Calculations on rutile-type ZrO₂ (-0.5% biaxial strain in the (001) plane) with PBEsol yield a volume of 12.6 Å³/atom. As measured, unstrained ZrO2 (P21/c) has a volume of 11.88 Å³/atom (diffraction).
With BLYP, we obtain for rhombohedral NbSc₂SrO₆ in R32 a volume of 13.6 Å³/atom.
With r²SCAN, we obtain for LiFeP in P4/nmm (-1.5% uniaxial strain along [001]) a volume of 13.0 Å³/atom.
With PBE, we obtain for orthorhombic PdSi (+1.5% biaxial strain in the (001) plane) a volume of 15.3 Å³/atom. In the lab, unstrained PdSi (Pnma) shows a volume of 14.51 Å³/atom (diffraction).
Calculations on monoclinic SnSi₅ in C2/m (+1.5% biaxial strain in the (100) plane) with GFN1-xTB (tight binding) yield a volume of 23.8 Å³/atom.
With PBE, we obtain for orthorhombic Mn₃Ta₂ZrSi₆ in Immm a volume of 13.8 Å³/atom.
With PBE+U, we obtain for orthorhombic MnAuBa₄O₆ in Cmcm a volume of 18.9 Å³/atom.
Calculations on ZrSSe in P3m1 with rev-vdW-DF2 yield a volume of 24.0 Å³/atom.
Calculations on rock-salt YS with LDA yield a volume of 19.8 Å³/atom. As measured, it has a volume of 20.65 Å³/atom (diffraction).
With SevenNet-l3i5 (machine-learned potential), we obtain for monoclinic Au₃Li₂H₆ in C2/m a volume of 12.6 Å³/atom.
With PET-OMAD-S+D3(BJ) (machine-learned potential), we obtain for tetragonal ordered MgSn₀.₅Si₀.₅N₂ in I-4 (+1% biaxial strain in the (001) plane) a volume of 12.0 Å³/atom.
Calculations on GaAl3As4 in Amm2 (+1.2% biaxial strain in the (100) plane) with PBEsol yield a volume of 23.3 Å³/atom.
With PBEsol, we obtain for monoclinic ZrTi₂VN₄ in P2/m a volume of 9.8 Å³/atom.
With PET-OMAD-S (machine-learned potential), we obtain for wurtzite GaN in P63mc a volume of 11.4 Å³/atom. In the lab, it shows a volume of 11.52 Å³/atom (diffraction).
Calculations on orthorhombic SiO₂ in Ima2 with PET-OMAD-S (machine-learned potential) yield a volume of 18.2 Å³/atom. As measured, SiO2 (P3221) has a volume of 12.54 Å³/atom (diffraction).
Calculations on calcite-type MnCO₃ with r²SCAN (remark: not the ground state) yield a volume of 10.3 Å³/atom. When it is measured, the volume is 10.29 Å³/atom (295 K, diffraction).